When BaCa3Ir2Ag2N2 (Fmmm) is calculated with DFT (r2SCAN), the calculated bandgap is 0.00 eV. When ordered Ga0.25Al0.75N (Amm2) (ε_biax = -1% in the (001) plane) is calculated with DFT (r2SCAN), the isotropic average of the lattice thermal conductivity tensor at room temperature is 141.8 W/mK and the average κ_L at room temperature (isotopically pure) is 149.0 W/mK. We ran PET-MAD-S 1.6+D3(BJ) (machine-learned potential) on HgZn2SeTe2 (Imm2) (+1% uniaxial strain along [010]) and found that its wavenumber of the lowest-lying optical phonon at the Brillouin zone centre (negative if imaginary) is 23.65 1/cm. We ran DFT (PBEsol) on Ca2Ag3 (Immm) (on the lattice of Ca2Pd3) and found that its calculated bandgap is 0.00 eV. When VPt intermetallic (P4/mmm) (ε_biax = -1% in the (001) plane) is calculated with MEAM (force field), the volume per atom is 13.8 Å3/atom. Experimentally, unstrained VPt (P4/mmm) has a volume of 14.08 Å³/atom (diffraction). When InMnGaF6 (indium manganese gallium fluoride) (P312) (ε_biax = +1.5% in the (0001) plane) is calculated with hybrid DFT (HSE06) (remark: doubtful: two programs disagree under PBEsol), the calculated bandgap is 4.52 eV. When Fr2BaSrF6 (francium barium strontium fluoride) (Fm-3m) is calculated with DFT (r2SCAN), the max. Γ phonon freq. (computed cell) is 430.1 1/cm. We ran DFT (LDA) on Fe4Al3 intermetallic (I4/mmm) (under uniaxial strain of +4.5% in the [001] direction) and found that its density of states within about 0.2 eV of the Fermi energy is 0.743 states/eV per atom, its spin polarization near the Fermi level is -13.36 % and its largest on-site spin moment is 1.995 μB. When CuGeBiTe (R3m) is calculated with DFT (LDA), the B_0 is 56 GPa. When InAl2P3 (indium aluminum phosphide) (Immm) (at the lattice parameters of GaAl2P3) is calculated with DFT (PBEsol) (remark: without LO-TO splitting), the highest-frequency Γ mode without LO–TO splitting is 377 1/cm. When CuAgB2S4 (I-4) (ε_biax = -1.2% in the (100) plane) is calculated with PET-OMat-S+D3(BJ) (machine-learned potential) (remark: without LO-TO splitting), the highest-frequency Γ mode without LO–TO splitting is 674 1/cm. We ran DFT (LDA) on La2FeMo3C4 (lanthanum iron molybdenum carbide) (C222) and found that its density of states within about 0.4 eV of the Fermi energy is 0.670 states/eV per atom. We ran rev-vdW-DF2 on Bi2S2Te (C2/m) (under uniaxial strain of +0.75% in the [100] direction) and found that its volume per atom is 29.4 Å3/atom. When scheelite LuVO4 (ε_biax = -1.2% in the (110) plane) is calculated with TPSSh, the calculated bandgap is 3.50 eV. When unstrained LuVO4 (I41/amd) is measured, the band gap is 3.76 eV (optical absorption). We ran mBEEF on delafossite AgInO2 (under uniaxial strain of -3% in the [11-20] direction) and found that its ΔE vs. the undeformed cell is 6.484 meV per atom and its uniaxial normal stress (compression negative) is -4.242 GPa. We ran DFT (PBEsol) on La2SnSi3Sb2 (Fmmm) (remark: doubtful: the cell and its end members may not have kept one structure) and found that its mixing enthalpy with respect to P4/mmm LaSn2Sb and P4/mmm LaSi2Sb is 33.40 meV per atom. When Hf4GaPC2 (P-6m2) is calculated with PET-MAD-S 1.6 (machine-learned potential), the Hill-averaged shear modulus G_H is 118.2 GPa, the Young's modulus (Voigt–Reuss–Hill average) is 283.3 GPa, the single-crystal elastic constant C11 is 294.7 GPa, the single-crystal elastic constant C12 is 80.59 GPa, the single-crystal elastic constant C13 is 83.82 GPa and the single-crystal elastic constant C33 is 321.8 GPa. When SrGeO2 (Pmmn) is calculated with MACE-MPA-0 (machine-learned potential) (remark: doubtful: it relaxed to a cell whose proportions differ from the given one's by over 8%), the volume per atom is 21.4 Å3/atom. When 3R-NbS2 is calculated with r2SCAN+D3(BJ), the volumetric mass density is 4.471 g/cm³, the average nearest-neighbor distance is 2.472 Å, the lattice constant a is 3.333 Å, the unit-cell parameter c is 18.19 Å and the ⟨d⟩ from the S site to its 3 NNs is 2.472 Å. Experiment gives it a density of 4.4 g/cm³ (rhombohedral, 298 K) and a = 3.329, c = 17.91 Å (3-layer polytype). We ran GFN1-xTB (tight binding) on Al4NP3 (Cm) and found that its volume per atom is 19.2 Å3/atom. When TiSi4C5 (R3m) is calculated with DFT (r2SCAN), the wavenumber of the lowest-lying optical phonon at the Brillouin zone centre (negative if imaginary) is 100.8 1/cm, the isotropic average of the lattice thermal conductivity tensor at room temperature is 138.7 W/mK, the basal-plane (⊥ c) lattice thermal conductivity at room temperature is 187.7 W/mK and the average κ_L at room temperature (isotopically pure) is 158.5 W/mK. We ran DFT (PBEsol) on CuInSnTe3Se (P1) and found that its E_form is -0.21 eV/atom. We ran MACE-MPA-0 (machine-learned potential) on Mg4ZnCdSe6 (magnesium zinc cadmium selenide) (C2/m) and found that its volume per atom is 21.1 Å3/atom. We ran Stillinger-Weber (force field) on Cd7Se3Te4 (R3m) and found that its wavenumber of the lowest-lying optical phonon at the Brillouin zone centre (negative if imaginary) is 24.26 1/cm.